Computed values

1. Cu₃Co₃Fe₂ (P4mm), under biaxial strain of +2.4% in the (001) plane: DFT (LDA) calculated band gap 0.00 eV
2. ordered Sn₀.₆₂₅Ge₀.₃₇₅O (Cm): rev-vdW-DF2 calculated band gap 1.40 eV
3. cubic diamond (C), under biaxial strain of +1% in the (001) plane: DFT (LDA) calculated band gap 3.73 eV; vs measured: C (diamond, Fd-3m): band gap 5.45 eV (undoped)
4. GaInS₃ (R3̄), [0001] axis strained by +1.5%, remaining dimensions unchanged: HSE06@PBE (remark: doubtful: the step to a band edge, which was taken from another method's bands, may not hold here) calculated band gap 0.94 eV; vs measured: unstrained GaInS3 (P61): band gap 2.73 eV (imaging spectroscopic ellipsometry)
5. In2TeSe (R3m): PBE+D3(BJ) (remark: doubtful: the gap is so narrow that the bands may be crossed or inverted) calculated band gap 0.09 eV
6. LaGaO3 (Pm-3m): HSE06@PBE calculated band gap 5.05 eV; vs measured: LaGaO3 (orthorhombic perovskite, Pnma): band gap 4.4 eV
7. AuAlTe2 (P3m1), -2.4% biaxial strain in the (0001) plane: DFT-PBE calculated band gap 0.00 eV
8. MnTe₂ (Pa3̄): DFT-PBEsol calculated band gap 0.00 eV
9. MoS₂ (R3m), in the unit cell of MoSe₂: rev-vdW-DF2 calculated band gap 0.47 eV
10. KI, freestanding sheet, in the unit cell of TlI: DFT-PBEsol calculated band gap 4.16 eV
11. ScInZn₄O₇ (P6₃/mmc): DFT-r2SCAN calculated band gap 1.76 eV
12. Ga₃N₂P (Imm2): DFT (LDA) calculated band gap 0.00 eV
13. phosgenite-type Pb₂CO₃Br₂, pressure: 5 GPa: HSE06@PBE calculated band gap 3.68 eV
14. CSi₇ (Pm), ε_[100] = -1.5%, uniaxial: DFT-r2SCAN calculated band gap 0.00 eV
15. ordered CoGe₀.₅Si₀.₅ (P2₁), [001] axis strained by -1.5%, remaining dimensions unchanged: DFT-PBE calculated band gap 0.00 eV
16. NbBiLi₂O₆ (R3): DFT-PBE calculated band gap 1.52 eV
17. CuPt-ordered Ga₀.₅Al₀.₅As, ε_[0001] = -0.75%, uniaxial: PBEsol0 (remark: doubtful: the k-mesh, or the interpolation on it, may be too coarse) calculated band gap 2.20 eV
18. ordered BaZr₀.₅Ti₀.₅O₃ (Fm3̄m): DFT-HSE06 calculated band gap 3.92 eV; vs measured: BaZr0.5Ti0.5O3 (alloy, Pm-3m): band gap 3.3 eV (diffuse reflectance)
19. In2GaAsSb2 (P3m1), +2% uniaxial strain along [1-100], other dimensions held: DFT-PBE calculated band gap 0.00 eV
20. VNb₂WO₈ (Pm), ε_[100] = +3%, uniaxial: DFT-HSE06 calculated band gap 0.00 eV
21. diamond cubic Sn, +1.5% equibiaxial strain in (001), other strain components zero: WC calculated band gap 0.00 eV; vs measured: unstrained Sn (α (gray tin), Fd-3m): band gap 0.0 eV (zero-gap)
22. W₂HfN₃ (P3̄m1), pressure: 16 GPa: SCAN calculated band gap 0.00 eV
23. VTi₃O₈ (C222), ε_[100] = -1%, uniaxial: DFT-PBE calculated band gap 0.00 eV
24. SnMgO₂ (R3m), in the unit cell of MgZnO₂: DFT-PBE (remark: doubtful: the gap is so narrow that the bands may be crossed or inverted) calculated band gap 0.12 eV
25. ordered KCd₀.₅Hg₀.₅Cl₃ (P4/mmm), pressure: 4.5 GPa: DFT-PBEsol calculated band gap 0.00 eV
26. low quartz (SiO₂): DFT (LDA) calculated band gap 6.02 eV; vs measured: band gap 9.0 eV (quartz, approximate)
27. LaOBiS₂, freestanding sheet, biaxially strained in plane by +2%: HSE06@PBE calculated band gap 1.37 eV
28. AlB7P8 (Imm2), at 1.5 GPa: PBE+D3(BJ) calculated band gap 0.00 eV
29. LaPtGe (I41md): TPSS calculated band gap 0.00 eV; vs measured: band gap 0 eV (tI12 (LaPtSi type), a metal, no gap)
30. ordered Cd₀.₅Hg₀.₅S (P4̄m2): PBE0@PBE calculated band gap 1.87 eV
31. LiInH₂F₂ (R3m): HSE06@PBE calculated band gap 3.22 eV
32. ordered Ge₀.₈₁₂₅Si₀.₁₈₇₅ (Cm), ε_[010] = -1%, uniaxial: DFT-PBEsol (remark: doubtful: the gap is so narrow that the bands may be crossed or inverted) calculated band gap 0.08 eV